First-principles data

LDA run on Na3HF2 [Immm], -0.8% uniaxial strain along [001] finished: mean atomic volume = 12 A^3/atom
PBEsol run on Cu3Pt [R-3m] finished: mean atomic volume = 13 A^3/atom
PBEsol run on Hf2TiFe6Sn3 [Immm] finished: mean atomic volume = 14 A^3/atom
r2SCAN+D3(BJ)+SOC run on Cu2SiSe3 [Imm2] finished: mean atomic volume = 20 A^3/atom
optB88-vdW run on AgHSe [Aem2] finished: mean atomic volume = 21 A^3/atom
PBEsol run on Al3P2As [Imm2], +0.5% biaxial strain parallel to (100) finished: mean atomic volume = 21 A^3/atom
MACE-MPA-0 (machine-learned potential) run on infinite-layer SrCuO2 finished: mean atomic volume = 14 A^3/atom
vdW-DF run on Sr2SnPbO6 [Cm] finished: mean atomic volume = 17 A^3/atom
OFR2 run on TaW4 [R-3m], +2% biaxial strain parallel to (11-20) finished: mean atomic volume = 16 A^3/atom
r2SCAN run on NaGdSe2 [R-3m], -2.4% biaxial strain parallel to (0001) finished: mean atomic volume = 25 A^3/atom
HSE06 run on Na3H2F [I4/mmm] finished: mean atomic volume = 13 A^3/atom
r2SCAN run on NbV2Fe3Ir3Ni3 [P-1] (remark: doubtful) finished: mean atomic volume = 13 A^3/atom
SCAN run on TiRhCu2 [P4/mmm] finished: mean atomic volume = 13 A^3/atom
PET-OMAD-S (machine-learned potential) run on ordered Sn0.5Ge0.5O2 [I-4m2], at 15 gigapascals finished: mean atomic volume = 11 A^3/atom
r2SCAN run on In3Al3NP5 [P3m1], +0.5% uniaxial strain along [1-100] finished: mean atomic volume = 21 A^3/atom
r2SCAN run on stannite-type Ag2ZnSnS4 finished: mean atomic volume = 23 A^3/atom
HSE06 run on FeCoNi2 [P4/mmm], -2% biaxial strain parallel to (001) finished: mean atomic volume = 11 A^3/atom
r2SCAN run on ordered Mg0.25Zn0.75O [Amm2] finished: mean atomic volume = 12 A^3/atom
LDA run on CsHSe [P-1] finished: mean atomic volume = 30 A^3/atom
r2SCAN+D3(BJ) run on VSe2 [R-3m] finished: mean atomic volume = 21 A^3/atom
vdW-DF-cx run on rock-salt ZnO finished: mean atomic volume = 10 A^3/atom [lab value: ZnO (P63mc): volume = 11.80 Å³/atom (diffraction)]
r2SCAN+D4 run on Ba2HgO2Br2 [C2/m], +1.2% strain applied along the [001] axis finished: mean atomic volume = 26 A^3/atom
Hartree-Fock run on BaGaH5 [F-43m] finished: mean atomic volume = 14 A^3/atom
PET-OMAD-S (machine-learned potential) run on GaNbO4 [I-4], +2% strain applied along the [110] axis finished: mean atomic volume = 25 A^3/atom [lab value: unstrained GaNbO4 (C2): volume = 12.59 Å³/atom (diffraction)]